Computed values

Calculations on Hf2Zr4CB5 (P3m1) with DFT (PBEsol) yield an atomic volume of 13.9 Å3/atom. Calculations on molybdomenite (PbSeO3) (+1.6% biaxial strain in the (001) plane, other dimensions held) with HSE06@PBE yield a calculated minimum direct energy gap of 3.845 eV. As measured, unstrained PbSeO3 (P21/m) has a band gap of 3.17 eV. Calculations on tetragonal WO3 (P4/ncc) (at 2 GPa) with DFT (PBEsol) yield a unit-cell parameter a of 5.210 Å, a c of 7.788 Å, a ρ of 7.283 g cm⁻³, an avg. NN distance rNN of 1.835 Å, a minimum first-shell distance around O of 1.772 Å and a distance from oxygen to the furthest atom in its first coordination sphere of 1.899 Å. Measurements on WO3 (P21/c) at ambient pressure find a density of 7.16 g/cm³ (crystalline, approximate). Measurements on WO3 (P4/ncc) at ambient pressure find a = 5.288, c = 7.863 Å (diffraction). With AM05, we obtain for TiTaSi (Pnma) a DOS within ~0.4 eV of EF of 0.571 states/eV per atom. Calculations on Ba2PbZrO6 (P4/mmm) with MACE-MPA-0 (machine-learned potential) yield a lowest optical phonon frequency at Γ (imaginary shown as negative) of 62.80 cm^-1. Calculations on GeSi2O6 (C2) (-1% biaxial strain in the (001) plane) with rigid-ion Morse (force field) yield a ΔE vs. the undeformed cell of 0.658 meV per atom and a direction-averaged in-plane stress σip (positive for tension) of -0.773 GPa. Calculations on Ti3WCo8 (R3m) with DFT (PBEsol) yield an atomic volume of 11.7 Å3/atom. With optB88-vdW, we obtain for Ta5Nb (Pmmm) (on the lattice of Zr5Nb) a DOS within ~0.2 eV of EF of 1.640 states/eV per atom.